Calculated properties

DFT-PBEsol run on B2 AuY in No. 221 finished: density of states within about 0.2 eV of the Fermi level = 0.603 states/eV per atom, mean Fermi velocity = 6.094 10⁵ m/s, Drude plasma energy (mean over directions) = 5.378 eV, resistivity times mean free path, ρλ (mean over directions) = 11.79 10⁻¹⁶ Ω m²
DFT-PBEsol run on Hf4CN3 in Pm-3m finished: density = 13.74 g/cm³, mean distance to the nearest neighbour = 2.264 Å, lattice constant a = 4.528 Å, mean distance from the Hf site to its 6 nearest neighbours = 2.264 Å
DFT-r2SCAN run on tetragonal AlRuTi in No. 107 finished: bulk modulus = 173 GPa
RPBE run on tetragonal LiPSn in No. 129 finished: density of states within about 0.2 eV of the Fermi level = 0.447 states/eV per atom
DFT-r2SCAN run on trigonal AgAl₃Co in No. 156 (remark: without LO-TO splitting) finished: highest zone-center phonon = 376 cm-1
MACE-MPA-0 (machine-learned potential) run on tetragonal ordered Sn₀.₅Si₀.₅O₂ in No. 82 finished: formation energy = -2.2 eV/atom
PBEsol on HSE06 bands + spin-orbit coupling run on ScAlN2 in R-3m, +3.38% shear strain between [0001] and [11-20] (remark: doubtful) finished: electron mobility at 300 K (mean over directions) = 493.2 cm²/(V s), hole mobility at 300 K (mean over directions) = 296.6 cm²/(V s)
PW91 run on Na2F in P-3m1 finished: density of states within about 0.2 eV of the Fermi level = 0.159 states/eV per atom, mean Fermi velocity = 8.234 10⁵ m/s
PET-OMAD-S (machine-learned potential) run on rock-salt YSe in Fm-3m finished: shear modulus (Hill average) = 24.12 GPa, Young's modulus (Hill average) = 65.51 GPa, elastic constant C11 = 201.4 GPa, elastic constant C12 = 14.77 GPa, elastic constant C44 = 4.93 GPa, Poisson's ratio (Hill average) = 0.358
PET-MAD-S 1.6 (machine-learned potential) run on trigonal InN₃ScY in No. 156 finished: bulk modulus = 173 GPa
Stillinger-Weber (force field) run on zinc-blende CdSe in F-43m, +2.4% biaxial strain in the (111) plane, other dimensions held finished: energy relative to the unstrained cell = 12.54 meV/atom, mean in-plane stress, positive in tension = 2.896 GPa
r2SCAN+rVV10 run on trigonal Al₂K₂O₇Sb₂ in No. 164 finished: hole mass (harmonic mean over directions) = 3.147 m_e
DFT-PBEsol run on rock-salt BaSe, 3 GPa (remark: doubtful) finished: mean linear thermal expansion coefficient at 300 K = 9.619 10⁻⁶/K
PBE0 run on tetragonal AlPSe₄ in No. 82 finished: calculated smallest direct gap = 3.243 eV
GLLB-SC run on InAlN2 in P3m1 finished: hole mass (harmonic mean over directions) = 0.549 m_e
DFT-PBE run on B2 AlNi in No. 221 finished: density of states within about 0.2 eV of the Fermi level = 0.420 states/eV per atom, mean Fermi velocity = 6.996 10⁵ m/s
DFT (LDA) run on cubic AlP finished: electron effective mass = 0.31 m_e
PET-OMAD-S (machine-learned potential) run on Cu2IBr in P-4m2 finished: bulk modulus = 51 GPa
DFT-PBEsol run on rock-salt PbTe in No. 225 finished: electron effective mass = 0.12 m_e [experiment: electron mass = 0.22 m_e (300 K)]
DFT-PBEsol run on tetragonal CaLa in No. 123 finished: density of states within about 0.4 eV of the Fermi level = 1.695 states/eV per atom, shear modulus (Hill average) = 11.92 GPa, Young's modulus (Hill average) = 30.71 GPa, highest zone-centre vibration of the computed cell = 178.9 cm⁻¹, Poisson's ratio (Hill average) = 0.288, longitudinal speed of sound in a polycrystal = 3.160 km/s
PBE+D3(BJ) run on T2-Al₂C₂Mg finished: electron effective mass = 0.36 m_e
DFT-PBEsol run on tetragonal HfN₃Zr₂ in No. 139 finished: formation energy = -1.9 eV/atom
DFT (LDA) run on NiCoSi2 in P4/mmm, on the lattice of RuCoSi2 finished: lowest optical phonon at the zone centre (negative if imaginary) = 79.45 cm⁻¹
LAK run on MgZnO2 in R3m finished: volume = 12 Å³/atom
PBE+D3(BJ) run on sellaite (F₂Mg), 6 GPa finished: hole mass (harmonic mean over directions) = 2.845 m_e
DFT-r2SCAN run on hcp Mg in P63/mmc, -3% biaxial strain in the (0001) plane (remark: doubtful) finished: energy relative to the unstrained cell = 10.06 meV/atom
DFT-PBEsol run on B2 AlIr in No. 221 finished: lattice constant a = 2.989 Å, density = 13.63 g/cm³, mean distance to the nearest neighbour = 2.588 Å [experiment: a = 2.988 Å (B2, Ir-rich, nominal 49 at.% Al, ingot alloy, XRD), density = 13.709 g/cm³ (X-ray)]
DFT (LDA) run on MAX-phase CGeTi₂, +1.5% strain applied along the [0001] axis finished: energy relative to the unstrained cell = 2.233 meV/atom, uniaxial stress, positive in tension = 3.873 GPa
DFT-r2SCAN run on HfNb3N4 in P-6m2 finished: volume = 11 Å³/atom
DFT-PBEsol run on trigonal Al₂InN₃ in No. 156 finished: elastic constant C33 = 380.0 GPa, elastic constant C44 = 68.63 GPa, Poisson's ratio (Hill average) = 0.290, Vickers hardness (empirical estimate) = 12.83 GPa, longitudinal speed of sound in a polycrystal = 7.695 km/s, transverse speed of sound in a polycrystal = 4.188 km/s
EAM (force field) run on gamma-CuTi in No. 129, -1.2% (110) biaxial strain finished: volume = 15 Å³/atom [experiment: unstrained CuTi (P4/nmm): volume = 14.22 Å³/atom (diffraction)]
DFT-PBEsol run on beta-CSi, +2.4% strain applied along the [110] axis finished: density = 3.153 g/cm³, mean distance to the nearest neighbour = 1.891 Å, shortest distance from Si to its first shell of neighbours = 1.891 Å, longest distance from Si to its first shell of neighbours = 1.909 Å, mean transverse strain = -0.392 % [experiment: unstrained CSi (cubic, F-43m): density = 3.2 g/cm³ (298 K)]